When wurtzite ZnS (P63mc) (+2.4% uniaxial strain along [11-20]) is calculated with PBEsol on HSE06 bands with spin–orbit coupling, the electron mobility at 300 K (mean over directions) is 419.2 cm²/(V s), the electron mobility at 300 K (along the stress) is 421.7 cm²/(V s), the electron mobility at 300 K (across the stress, on average) is 418.0 cm²/(V s), the hole mobility at 300 K (mean over directions) is 49.04 cm²/(V s), the hole mobility at 300 K (along the stress) is 30.90 cm²/(V s) and the hole mobility at 300 K (across the stress, on average) is 58.11 cm²/(V s). In experiments on ZnS (cubic, -43m, F-43m), the electron mobility is 165 cm²/(V s) (300 K, undoped). In experiments on unstrained ZnS (β, zincblende, F-43m), the hole mobility is 10 cm²/(V s).
When trigonal Al3BN3P (P3m1, #156) is calculated with PBEsol on HSE06 bands with spin–orbit coupling, the electron mobility at 300 K (mean over directions) is 73.98 cm²/(V s), the electron mobility at 300 K (in the basal plane) is 90.09 cm²/(V s), the electron mobility at 300 K (along c) is 41.76 cm²/(V s), the hole mobility at 300 K (mean over directions) is 104.7 cm²/(V s), the hole mobility at 300 K (in the basal plane) is 157.0 cm²/(V s) and the hole mobility at 300 K (along c) is 0.002 cm²/(V s).
When γ-InSe (+2.4% (0001) biaxial strain) is calculated with PBEsol on HSE06 bands with spin–orbit coupling, the electron mobility at 300 K (mean over directions) is 1272 cm²/(V s), the electron mobility at 300 K (in the strained plane, on average) is 999.7 cm²/(V s), the electron mobility at 300 K (normal to the strained plane) is 1815 cm²/(V s), the hole mobility at 300 K (mean over directions) is 202.0 cm²/(V s), the hole mobility at 300 K (in the strained plane, on average) is 69.14 cm²/(V s) and the hole mobility at 300 K (normal to the strained plane) is 467.6 cm²/(V s). Measurements on InSe (R3m) find an electron mobility of 1390 cm²/(V s) (3.2e+14 carriers per cm³, in the basal plane, 295 K, Hall mobility, Hall effect). Measurements on unstrained InSe (phase not stated) find a hole mobility of 5 cm²/(V s).
We ran PBEsol on HSE06 bands with spin–orbit coupling on InO (I4/mmm) and found that its electron mobility at 300 K (mean over directions) is 665.0 cm²/(V s), its electron mobility at 300 K (in the basal plane) is 460.8 cm²/(V s), its electron mobility at 300 K (along c) is 1074 cm²/(V s), its hole mobility at 300 K (mean over directions) is 79.67 cm²/(V s), its hole mobility at 300 K (in the basal plane) is 8.296 cm²/(V s) and its hole mobility at 300 K (along c) is 222.4 cm²/(V s).
When trigonal ordered W0.5Mo0.5S1.5Se0.5 (P3m1, #156) (4 GPa) is calculated with PBEsol on HSE06 bands with spin–orbit coupling, the electron mobility at 300 K (mean over directions) is 215.8 cm²/(V s), the electron mobility at 300 K (in the basal plane) is 317.9 cm²/(V s), the electron mobility at 300 K (along c) is 11.48 cm²/(V s), the hole mobility at 300 K (mean over directions) is 563.3 cm²/(V s), the hole mobility at 300 K (in the basal plane) is 719.1 cm²/(V s) and the hole mobility at 300 K (along c) is 251.8 cm²/(V s).
We ran PBEsol on HSE06 bands with spin–orbit coupling on AuInS2 (R-3m) (+1% uniaxial strain along [0001]) and found that its electron mobility at 300 K (mean over directions) is 303.0 cm²/(V s), its electron mobility at 300 K (along the stress) is 477.5 cm²/(V s), its electron mobility at 300 K (across the stress, on average) is 215.7 cm²/(V s), its hole mobility at 300 K (mean over directions) is 29.44 cm²/(V s), its hole mobility at 300 K (along the stress) is 44.29 cm²/(V s) and its hole mobility at 300 K (across the stress, on average) is 22.02 cm²/(V s).
When tetragonal SnSi2Ge3 (I-4m2, #119) (uniaxial [001] strain of -2%) is calculated with PBEsol on HSE06 bands with spin–orbit coupling, the electron mobility at 300 K (mean over directions) is 561.8 cm²/(V s), the electron mobility at 300 K (along the stress) is 27.25 cm²/(V s), the electron mobility at 300 K (across the stress, on average) is 829.1 cm²/(V s), the hole mobility at 300 K (mean over directions) is 1559 cm²/(V s), the hole mobility at 300 K (along the stress) is 1619 cm²/(V s) and the hole mobility at 300 K (across the stress, on average) is 1529 cm²/(V s).
When trigonal InGaAlN3 (P3m1, #156) (uniaxial [0001] strain of +2%) is calculated with PBEsol on HSE06 bands with spin–orbit coupling, the electron mobility at 300 K (mean over directions) is 1379 cm²/(V s), the electron mobility at 300 K (along the stress) is 1593 cm²/(V s), the electron mobility at 300 K (across the stress, on average) is 1273 cm²/(V s), the hole mobility at 300 K (mean over directions) is 27.53 cm²/(V s), the hole mobility at 300 K (along the stress) is 2.088 cm²/(V s) and the hole mobility at 300 K (across the stress, on average) is 40.25 cm²/(V s).
We ran PBEsol on HSE06 bands with spin–orbit coupling on rhombohedral ordered Sr0.5Ca0.5Te (R-3m, #166) and found that its electron mobility at 300 K (mean over directions) is 71.95 cm²/(V s), its electron mobility at 300 K (in the basal plane) is 71.76 cm²/(V s), its electron mobility at 300 K (along c) is 72.34 cm²/(V s), its hole mobility at 300 K (mean over directions) is 55.43 cm²/(V s), its hole mobility at 300 K (in the basal plane) is 53.31 cm²/(V s) and its hole mobility at 300 K (along c) is 59.66 cm²/(V s).
We ran PBEsol on HSE06 bands with spin–orbit coupling on CsCl-type BaTe (-0.5% (001) biaxial strain) and found that its electron mobility at 300 K (mean over directions) is 55.16 cm²/(V s), its electron mobility at 300 K (in the strained plane, on average) is 52.71 cm²/(V s), its electron mobility at 300 K (normal to the strained plane) is 60.05 cm²/(V s), its hole mobility at 300 K (mean over directions) is 58.95 cm²/(V s), its hole mobility at 300 K (in the strained plane, on average) is 68.64 cm²/(V s) and its hole mobility at 300 K (normal to the strained plane) is 39.58 cm²/(V s).
We ran PBEsol on HSE06 bands with spin–orbit coupling on rhombohedral ordered Sr0.5Ca0.5S (R-3m, #166) (+1% (10-10) biaxial strain) and found that its electron mobility at 300 K (mean over directions) is 57.55 cm²/(V s), its electron mobility at 300 K (in the strained plane, on average) is 57.57 cm²/(V s) and its electron mobility at 300 K (normal to the strained plane) is 57.49 cm²/(V s).
When cubic KAu (Fm-3m, #225) is calculated with PBEsol on HSE06 bands with spin–orbit coupling, the electron mobility at 300 K (mean over directions) is 64.40 cm²/(V s).
We ran PBEsol on HSE06 bands with spin–orbit coupling on tetragonal Mg2ZnO3 (I4/mmm, #139) and found that its electron mobility at 300 K (mean over directions) is 271.6 cm²/(V s), its electron mobility at 300 K (in the basal plane) is 277.2 cm²/(V s), its electron mobility at 300 K (along c) is 260.3 cm²/(V s), its electron mobility at 300 K (along the stress) is 260.3 cm²/(V s) and its electron mobility at 300 K (across the stress, on average) is 277.2 cm²/(V s).
When zinc blende Si0.5Ge0.5 (F-43m, #216) (-1% (110) biaxial strain) is calculated with PBEsol on HSE06 bands with spin–orbit coupling, the electron mobility at 300 K (mean over directions) is 1041 cm²/(V s), the electron mobility at 300 K (in the strained plane, on average) is 660.0 cm²/(V s), the electron mobility at 300 K (normal to the strained plane) is 1803 cm²/(V s), the hole mobility at 300 K (mean over directions) is 2833 cm²/(V s), the hole mobility at 300 K (in the strained plane, on average) is 3719 cm²/(V s) and the hole mobility at 300 K (normal to the strained plane) is 1060 cm²/(V s).
When SrInP (P3m1) is calculated with PBEsol on HSE06 bands with spin–orbit coupling, the electron mobility at 300 K (mean over directions) is 157.7 cm²/(V s), the electron mobility at 300 K (in the basal plane) is 163.8 cm²/(V s), the electron mobility at 300 K (along c) is 145.3 cm²/(V s), the hole mobility at 300 K (mean over directions) is 252.2 cm²/(V s), the hole mobility at 300 K (in the basal plane) is 119.9 cm²/(V s) and the hole mobility at 300 K (along c) is 517.0 cm²/(V s).
When tetragonal ordered Sc0.25In0.25Al0.5N (P-4m2, #115) is calculated with PBEsol on HSE06 bands with spin–orbit coupling, the electron mobility at 300 K (mean over directions) is 738.0 cm²/(V s), the electron mobility at 300 K (in the basal plane) is 720.3 cm²/(V s), the electron mobility at 300 K (along c) is 773.3 cm²/(V s), the hole mobility at 300 K (mean over directions) is 31.86 cm²/(V s), the hole mobility at 300 K (in the basal plane) is 37.01 cm²/(V s) and the hole mobility at 300 K (along c) is 21.57 cm²/(V s).
We ran PBEsol on HSE06 bands with spin–orbit coupling on chalcopyrite ZnSiN2 (-1% (001) biaxial strain) and found that its electron mobility at 300 K (mean over directions) is 422.6 cm²/(V s), its electron mobility at 300 K (in the strained plane, on average) is 479.7 cm²/(V s), its electron mobility at 300 K (normal to the strained plane) is 308.4 cm²/(V s), its hole mobility at 300 K (mean over directions) is 40.48 cm²/(V s), its hole mobility at 300 K (in the strained plane, on average) is 41.04 cm²/(V s) and its hole mobility at 300 K (normal to the strained plane) is 39.37 cm²/(V s).
We ran PBEsol on HSE06 bands with spin–orbit coupling on cubic TiPtSi (F-43m, #216) (12 GPa) and found that its electron mobility at 300 K (mean over directions) is 337.9 cm²/(V s) and its hole mobility at 300 K (mean over directions) is 70.31 cm²/(V s).
When Ga3AlN4 (Amm2) (+1.5% uniaxial strain along [001]) is calculated with PBEsol on HSE06 bands with spin–orbit coupling, the electron mobility at 300 K (mean over directions) is 1624 cm²/(V s), the electron mobility at 300 K (along the stress) is 1595 cm²/(V s), the electron mobility at 300 K (across the stress, on average) is 1639 cm²/(V s), the hole mobility at 300 K (mean over directions) is 103.8 cm²/(V s), the hole mobility at 300 K (along the stress) is 76.93 cm²/(V s) and the hole mobility at 300 K (across the stress, on average) is 117.2 cm²/(V s). When Al0.25Ga0.75N (alloy, amorphous) is measured, the electron mobility is 63.1 cm²/(V s) (film, 4.6e+10 carriers per cm³, Hall mobility, undoped, pulsed laser deposited).
We ran PBEsol on HSE06 bands with spin–orbit coupling on orthorhombic YScIn2N4 (Pmm2, #25) (uniaxial [001] strain of -1%) and found that its electron mobility at 300 K (mean over directions) is 503.6 cm²/(V s), its electron mobility at 300 K (along the stress) is 684.8 cm²/(V s) and its electron mobility at 300 K (across the stress, on average) is 413.0 cm²/(V s).
When BaSr2S3 (P-3m1) is calculated with PBEsol on HSE06 bands with spin–orbit coupling, the electron mobility at 300 K (mean over directions) is 43.50 cm²/(V s), the electron mobility at 300 K (in the basal plane) is 44.05 cm²/(V s) and the electron mobility at 300 K (along c) is 42.41 cm²/(V s).
When NaCaBi (F-43m) is calculated with PBEsol on HSE06 bands with spin–orbit coupling, the electron mobility at 300 K (mean over directions) is 828.8 cm²/(V s).
When Sr2AgP (R-3m) is calculated with PBEsol on HSE06 bands with spin–orbit coupling, the electron mobility at 300 K (mean over directions) is 240.3 cm²/(V s), the electron mobility at 300 K (in the basal plane) is 252.8 cm²/(V s) and the electron mobility at 300 K (along c) is 215.5 cm²/(V s).
When hexagonal SiC (P-6m2, #187) (uniaxial [0001] strain of -3%) is calculated with PBEsol on HSE06 bands with spin–orbit coupling, the electron mobility at 300 K (mean over directions) is 276.3 cm²/(V s), the electron mobility at 300 K (along the stress) is 104.3 cm²/(V s), the electron mobility at 300 K (across the stress, on average) is 362.2 cm²/(V s), the hole mobility at 300 K (mean over directions) is 76.34 cm²/(V s), the hole mobility at 300 K (along the stress) is 41.38 cm²/(V s) and the hole mobility at 300 K (across the stress, on average) is 93.82 cm²/(V s). When SiC (4H) is measured, the electron mobility is 1000 cm²/(V s) (n-type, approximate). When unstrained SiC (phase not stated) is measured, the hole mobility is 40 cm²/(V s) (300 K, drift mobility, purest material).
We ran PBEsol on HSE06 bands with spin–orbit coupling on orthorhombic ordered Sc0.25In0.5Al0.25N (Amm2, #38) and found that its electron mobility at 300 K (mean over directions) is 990.0 cm²/(V s) and its hole mobility at 300 K (mean over directions) is 18.35 cm²/(V s).
When rhombohedral RbSnAs (R3m, #160) is calculated with PBEsol on HSE06 bands with spin–orbit coupling, the electron mobility at 300 K (mean over directions) is 1626 cm²/(V s), the electron mobility at 300 K (in the basal plane) is 1854 cm²/(V s), the electron mobility at 300 K (along c) is 1169 cm²/(V s), the hole mobility at 300 K (mean over directions) is 129.5 cm²/(V s), the hole mobility at 300 K (in the basal plane) is 56.86 cm²/(V s) and the hole mobility at 300 K (along c) is 274.9 cm²/(V s).
When triclinic AlPOS3 (P1, #1) is calculated with PBEsol on HSE06 bands with spin–orbit coupling, the electron mobility at 300 K (mean over directions) is 14.95 cm²/(V s).
When rhombohedral ordered CaS0.5Se0.5 (R-3m, #166) (uniaxial [0001] strain of +1.5%) is calculated with PBEsol on HSE06 bands with spin–orbit coupling, the electron mobility at 300 K (mean over directions) is 68.52 cm²/(V s), the electron mobility at 300 K (along the stress) is 68.34 cm²/(V s), the electron mobility at 300 K (across the stress, on average) is 68.61 cm²/(V s), the hole mobility at 300 K (mean over directions) is 38.41 cm²/(V s), the hole mobility at 300 K (along the stress) is 24.51 cm²/(V s) and the hole mobility at 300 K (across the stress, on average) is 45.36 cm²/(V s).
We ran PBEsol on HSE06 bands with spin–orbit coupling on trigonal Sr3S2Se (P-3m1, #164) and found that its electron mobility at 300 K (mean over directions) is 51.27 cm²/(V s), its electron mobility at 300 K (in the basal plane) is 51.40 cm²/(V s) and its electron mobility at 300 K (along c) is 51.01 cm²/(V s).
When 2H-ZnSe (uniaxial [1-100] strain of +3%) is calculated with PBEsol on HSE06 bands with spin–orbit coupling, the electron mobility at 300 K (mean over directions) is 712.0 cm²/(V s), the electron mobility at 300 K (along the stress) is 703.4 cm²/(V s), the electron mobility at 300 K (across the stress, on average) is 716.2 cm²/(V s), the hole mobility at 300 K (mean over directions) is 72.34 cm²/(V s), the hole mobility at 300 K (along the stress) is 38.90 cm²/(V s) and the hole mobility at 300 K (across the stress, on average) is 89.05 cm²/(V s). Measurements on ZnSe (F-43m) find a hole mobility of 28 cm²/(V s) (300 K, undoped). Measurements on unstrained ZnSe (F-43m) find an electron mobility of 0.053 m²/(V s) (300 K).
When rocksaline MgMoN2 (-4.5% (10-10) biaxial strain) is calculated with PBEsol on HSE06 bands with spin–orbit coupling, the electron mobility at 300 K (mean over directions) is 258.0 cm²/(V s), the electron mobility at 300 K (in the strained plane, on average) is 220.1 cm²/(V s), the electron mobility at 300 K (normal to the strained plane) is 333.8 cm²/(V s), the hole mobility at 300 K (mean over directions) is 1037 cm²/(V s), the hole mobility at 300 K (in the strained plane, on average) is 729.1 cm²/(V s) and the hole mobility at 300 K (normal to the strained plane) is 1653 cm²/(V s).
We ran PBEsol on HSE06 bands with spin–orbit coupling on trigonal Ga2AlN3 (P3m1, #156) and found that its electron mobility at 300 K (mean over directions) is 1473 cm²/(V s), its electron mobility at 300 K (in the basal plane) is 1465 cm²/(V s), its electron mobility at 300 K (along c) is 1490 cm²/(V s), its electron mobility at 300 K (along the stress) is 1490 cm²/(V s), its electron mobility at 300 K (across the stress, on average) is 1465 cm²/(V s) and its hole mobility at 300 K (mean over directions) is 65.17 cm²/(V s).